First-principles data

Formula & Symmetry & Case & Functional & Remark & Result & lab value \\
\hline
Ni2NH & P-4m2 & - & PBE & - & average v_F 1.759 10⁵ m/s & - \\
Al10NbW & P312, #149 & -3% uniaxial strain along [0001] & PBEsol & - & lattice constant a 4.958 Å; unit cell dimension c 8.665 Å; ρ 4.920 g/cm^3; nearest-neighbor distance averaged over all atoms 2.712 Å; smallest first-neighbour distance of tungsten 2.699 Å; maximum first-shell bond length around tungsten 2.863 Å & - \\
TiCo3 & I4/mmm & - & PBE & - & V/N 11.8 Å^3/atom & TiCo3 (Pm-3m): volume = 11.80 Å³/atom (diffraction) \\
MgMnO2 & R3m, #160 & - & PBE & - & E_form -1.95 eV per atom & - \\
Ir3Ni3TiW & Pmm2, #25 & - & LDA & - & density of states N(E) averaged over approximately E_F ± 0.2 eV 0.585 states/eV per atom & - \\
AlGa3N4 & P-43m & on the lattice of Sc3AlN4 & PBEsol & - & harmonic average of the effective mass of holes over crystal directions 0.296 m₀ & - \\
Ge2SSe & Pmn2_1, #31 & - & rev-vdW-DF2 & - & lattice constant a 3.786 Å; b-axis lattice constant 10.77 Å; unit cell dimension c 4.353 Å; ρ 4.796 g/cm^3; nearest-neighbor distance averaged over all atoms 2.515 Å; smallest first-neighbour distance of selenium 2.583 Å & - \\
GeIn2O7Si & Cm, #8 & -2% biaxial strain in the (001) plane & PBEsol & - & lattice constant a 6.389 Å; b-axis lattice constant 8.627 Å; unit cell dimension c 4.954 Å; ρ 5.471 g/cm^3; nearest-neighbor distance averaged over all atoms 1.771 Å; smallest first-neighbour distance of indium 2.069 Å & - \\
chalcopyrite As2CdGe & - & - & PBEsol & - & V/N 25.1 Å^3/atom & - \\
CrVAs2Cl2 & P-6m2 & +1% uniaxial strain along [11-20], other dimensions held & rev-vdW-DF2 & doubtful & density of states N(E) averaged over approximately E_F ± 0.4 eV 0.564 states/eV per atom; maximum site-projected spin moment 0.710 μ_B; energy difference ΔE with respect to the unstrained lattice -3.955 meV atom⁻¹ & - \\
N3W2Zr & P-3m1, #164 & - & PET-OMAD-S (machine-learned potential) & - & E_form -0.62 eV per atom & - \\
As6SbSn5 & Cm, #8 & +1% biaxial strain in the (100) plane & SCAN & - & density of states N(E) averaged over approximately E_F ± 0.4 eV 0.369 states/eV per atom & - \\
CsCl-type NiSi & - & - & MACE-MPA-0 (machine-learned potential) & - & G_VRH 16.25 GPa; Hill Young's modulus E_H 47.23 GPa; elastic constant C11 172.8 GPa; elastic constant C12 166.1 GPa; elastic constant C44 39.50 GPa; isotropic Poisson ratio (VRH) 0.453 & NiSi (Pnma): Young's modulus = 132 GPa (average in polycrystalline thin film) \\
GeN4Si2 & Pm, #6 & +2.4% biaxial strain in the (100) plane, other dimensions held & PET-OMAD-S (machine-learned potential) & - & energy difference ΔE with respect to the unstrained lattice 19.70 meV atom⁻¹; avg. in-plane stress (+ = tension) 11.31 GPa & - \\
BiCsSeTe & Pmm2, #25 & - & SevenNet-l3i5 (machine-learned potential) & without LO-TO splitting & ω_max(Γ) 117 cm^-1 & - \\
Mo4SSe7 & P3m1, #156 & -1% biaxial strain in the (0001) plane & rev-vdW-DF2 & - & calculated energy band gap 0.70 eV & - \\
AgCoGe2 & Pmn2_1, #31 & - & AM05 & - & calculated energy band gap 0.00 eV & - \\
rhombohedral BaTiO3 & R3m & -1% uniaxial strain along [0001] & PBE & - & static dielectric constant 35.0 & unstrained BaTiO3 (trigonal perovskite, R3m): static permittivity = 500 (173 to 203 K, approximate, below 100 MHz) \\
MgO3Si & Cm, #8 & - & r²SCAN & - & E_form -2.75 eV per atom & MgO3Si (α1): formation enthalpy = -1548.9 kJ/mol, or -3.2107 eV/atom (298 K) \\
Mo3Si2Zr3 & R32, #155 & - & PBEsol & - & density of states N(E) averaged over approximately E_F ± 0.2 eV 1.066 states/eV per atom & - \\
Na3Li2CrO4 & Pmn21 & - & PBE+U & - & total magnetic moment per atom 0.30 μB/atom & - \\
CoFe5NiPt & P4/mmm, #123 & -1.6% uniaxial strain along [010] & PBEsol & - & total magnetic moment per atom 1.91 μB/atom & - \\
Pb3Y & Pm-3m, #221 & at 10 GPa & PBEsol & - & lattice constant a 4.595 Å; ρ 12.16 g/cm^3; nearest-neighbor distance averaged over all atoms 3.249 Å; average of the 12 shortest interatomic distances from the Pb site 3.249 Å & Pb3Y (Pm-3m) at ambient pressure: a = 4.823 Å (diffraction) \\
LaNaO6Zr2 & P4/mmm, #123 & at 4 GPa & LDA & - & calculated energy band gap 3.14 eV & - \\
W2Se3Te & - & sheet, -2% biaxial strain in its plane & r2SCAN+rVV10 & doubtful & EA 3.80 eV & - \\
AlBiLa2O6 & P4/mmm, #123 & - & PBEsol & - & E_form -2.43 eV per atom & - \\
Ge2Sc4Se3Te5 & R3m, #160 & - & LDA & - & V/N 25.4 Å^3/atom & - \\
CdMgSSe & P3m1, #156 & - & LDA & - & V/N 24.6 Å^3/atom & - \\
Hf2Ti2VN5 & R-3m & - & PBE & - & E_form -1.56 eV per atom & - \\
Hf2ZrNbO8 & Pmm2 & +1% biaxial strain in the (001) plane & PBE & - & lattice constant a 3.627 Å; b-axis lattice constant 3.627 Å; unit cell dimension c 10.36 Å; ρ 8.153 g/cm^3; nearest-neighbor distance averaged over all atoms 2.071 Å; smallest first-neighbour distance of oxygen 2.054 Å & - \\
Al2GaP3 & P3m1, #156 & -2.4% biaxial strain in the (0001) plane & LDA & - & harmonic average of the effective mass of holes over crystal directions 0.295 m₀; energy difference ΔE with respect to the unstrained lattice 14.71 meV atom⁻¹; avg. in-plane stress (+ = tension) -5.078 GPa & - \\
O6Sn2TiZr & Amm2, #38 & +0.75% biaxial strain in the (001) plane & SevenNet-0 (machine-learned potential) & - & energy difference ΔE with respect to the unstrained lattice 0.985 meV atom⁻¹; avg. in-plane stress (+ = tension) 1.461 GPa & - \\